orthorhombic PdPt5Ag2 [Immm]
functional: DFT-LDA
DOS near E_F (about ±0.2 eV): 0.984 states/eV per atom

hexagonal MgMoN2 [P63/mmc]
functional: HSE03
calculated min. direct gap: 2.196 eV

trigonal copper indium sulfide [P3m1]
functional: GGA-PBEsol
formation energy: -0.43 eV/atom
measured: CuInS2 (I-42d): formation enthalpy -222 kJ/mol (give or take 0.034, from 902 to 1,110 K, by Knudsen-cell mass spectrometry)

Li3SbS4 [I-42m]
functional: r²SCAN
lowest zone-center optical phonon frequency (negative if imaginary): 107.6 cm-1
mean high-frequency relative permittivity: 4.207
long-wavelength index of refraction (isotropic average): 2.051

rhombohedral GeIn2Te4 [R3m]
functional: r2SCAN+rVV10+SOC
formation energy: -0.28 eV/atom

cubic Y3AlN [Pm-3m], +0.8% equibiaxial strain in (111)
functional: GGA-PBEsol
DOS near E_F (about ±0.2 eV): 0.388 states/eV per atom
direction-averaged ω_p: 3.191 eV
bare in-plane plasma frequency ω_p,ab: 3.188 eV
Drude plasma frequency for light polarized along c: 3.197 eV
ρ_0λ averaged over transport directions: 22.39 10⁻¹⁶ Ω m²
(ρλ)_ab: 22.36 10⁻¹⁶ Ω m²

rhombohedral NaBe4As3 [R-3m]
functional: r²SCAN
electron band mass: 0.32 m_e

NaLiCdTiO4 [I-4]
functional: r²SCAN
hole effective mass (harmonic mean over directions): 2.818 m_e
maximum zone-centre phonon frequency ω_max of the modelled cell: 736.2 cm-1